[PBE+D3(BJ)] ZrTiSe2Te2 (Pm), sheet, 2 layers: cleavage energy = 0.55 J/m^2
[PBE+D3] MgSe3Te3Zn5 (No. 156), neutral H in an interstitial position (H_i), 36-atom supercell (remark: doubtful): total spin moment per cell = 0.000 μ_B, largest single-site spin moment (m_max) = 0.000 μ_B
[optB86b-vdW] GeSeSn2Te2 (No. 156) (remark: doubtful: it includes the strain energy of another functional's geometry): E_f = -0.30 eV atom⁻¹
[DFT-PBE] Si4TaW (No. 65), (010) face, t_film = 4.0 Å: near-Fermi-level density of states (DOS, window half-width ≈ 0.2 eV) = 1.070 states/eV per atom
[DFT-PBEsol] Li3Te3Tl (No. 221), neutral Te vacancy (V_Te), 28-atom supercell (remark: doubtful): near-Fermi-level density of states (DOS, window half-width ≈ 0.4 eV) = 0.203 states/eV per atom
[DFT (LDA)] IrO4Ti (No. 65), (010) face, t_film = 9.8 Å (remark: doubtful: it includes the strain energy of another functional's geometry): surface energy σ = 1.30 J/m^2
[DFT-PBE] In3GaP3As (R3m), neutral As vacancy, 32-atom cell, from the pure elements (remark: doubtful: it includes the strain energy of another functional's geometry): ΔEf = 1.83 eV
[DFT-PBE] zirconium(IV) oxide (No. 137), (100) face, t_film = 5.4 Å: IP = 4.95 eV
[DFT-PBE] Al4GeO8 (No. 12), (001) face, t_film = 22.8 Å: electron affinity (EA) = 4.62 eV
[DFT-PBEsol] TiW4 (No. 12), (100) face, t_film = 19.2 Å: surface energy σ = 3.70 J/m^2
[HSE06@PBE] GeO6Si2 (No. 5), neutral O vacancy (V_O) (site 2 of 3), 36-atom supercell: calculated maximum bandgap in the neighbourhood of the Fermi energy = 5.578 eV, calculated HOMO-LUMO energy gap ΔEHL = 5.578 eV
[DFT (r2SCAN)] GeSn (No. 51), neutral Sn antisite on the Ge site (Sn_Ge), 32-atom supercell: mean radial shift ⟨Δr⟩ of the defect's first neighbours (negative if inward) = 0.137 Å, maximum host-atom displacement Δr_max = 0.138 Å
[DFT (LDA)] Hg2SeTe (No. 156), (11-20) face, t_film = 6.6 Å: calculated smallest direct gap = 1.050 eV
[DFT-PBEsol] LiCuBr2 (Pmn21), Cd substituting for Cu, 12.5% Cd: calculated HOMO-LUMO energy gap ΔEHL = 0.000 eV
[SevenNet-0 (machine-learned potential)] caesium tin iodide (No. 166): volume per atom = 49.5 Å3/atom [experiment: CsSnI3 (Pnma): volume 43.59 Å³/atom (300 K, diffraction)]
[DFT-PBEsol] B2FeNi (No. 11), (010) face, t_film = 4.5 Å (remark: doubtful): WF = 5.31 eV
[DFT-PBE] HfSi4Ti (No. 22): a-axis length = 4.946 Å, unit-cell parameter b = 8.478 Å, lattice constant c = 8.772 Å
[hybrid DFT (HSE06)] WSTe (R3m), sheet, 2 layers: calculated smallest direct gap = 1.048 eV
[DFT (r2SCAN)] BCoRe, (100) film, thickness ~8 Å, Au replacing the outermost Co atoms: WF = 5.31 eV
[DFT-PBEsol] CdHg2Te5Zn2 (No. 44), neutral interstitial Hg (Hg_i), 30-atom supercell: calculated HOMO-LUMO energy gap ΔEHL = 0.000 eV
[DFT-PBEsol] HfS4Zr (No. 12), sheet, 2-layer: IP = 6.59 eV
[AM05] elemental tantalum (No. 229), (001) face, t_film = 11.5 Å (remark: doubtful: it includes the strain energy of another functional's geometry): surface energy σ = 2.81 J/m^2 [experiment: Ta (Im-3m): mean surface energy 2.5 J/m² (solid at melting point)]
[PBE0] sodium lanthanum titanate (No. 121), substitutional Nb on the Ti site (Nb_Ti), 12.5% Nb-doped: calculated HOMO-LUMO energy gap ΔEHL = 0.000 eV
[DFT-PBE] N2TiW (No. 187) (remark: doubtful: it includes the strain energy of another functional's geometry): E_f = -1.05 eV atom⁻¹